DFT results

| formula | space group | system | theory | remark | atomic volume [Å³/atom] | experimental value |
|---|---|---|---|---|---|---|
| MoWHf2N4 | C2/m | under 1.5 GPa | DFT-PBE | - | 11 | - |
| AlN (aluminium nitride) | - | - | r2SCAN+D3(BJ) | - | 10 | volume 10.43 Å³/atom (diffraction) |
| Re2SeTe3 | P3m1 | - | PBE+D3(BJ) | - | 23 | - |
| Cr4MgS8 | R3m | - | MACE-MPA-0 (machine-learned potential) | doubtful | 19 | - |
| ZrN (zirconium(III) nitride) | P6_3/mmc | +1.6% (0001) biaxial strain | PET-OMAD-S (machine-learned potential) | - | 12 | unstrained ZrN (Fm-3m): volume 11.99 Å³/atom (diffraction) |
| HgB2CGe | Pmn2_1 | - | DFT-PBEsol | - | 14 | - |
| Ni4YB | P6/mmm | +3.6% (10-10) biaxial strain | DFT (LDA) | - | 12 | - |
| InTe | Fm-3m | - | DFT-PBEsol | - | 29 | volume 29.22 Å³/atom (diffraction) |
| Cr2WNbN2 | P4mm | - | PET-OMat-S (machine-learned potential) | - | 11 | - |
| BiCuAu | P4/nmm | - | DFT-PBEsol | - | 19 | - |
| AlB2N3 | Cmc2_1 | under 4 GPa | DFT-PBE | - | 7 | - |
| B2 FeV | - | - | DFT (r2SCAN) | doubtful | 13 | volume 12.32 Å³/atom (diffraction) |
| Ti2InC | P63/mmc | +0.75% uniaxial strain along [11-20] | PET-MAD-S 1.6 (machine-learned potential) | - | 15 | - |
| cubic PbTiO3 | Pm-3m | at 8 GPa | DFT-PBEsol | - | 12 | PbTiO3 (P4mm) at ambient pressure: volume 12.63 Å³/atom (diffraction) |
| TaHf2C3 | P-3m1 | - | SevenNet-l3i5 (machine-learned potential) | - | 12 | - |
| TiW2HfO8 | P2/m | +1.2% (001) biaxial strain | DFT (r2SCAN) | - | 11 | - |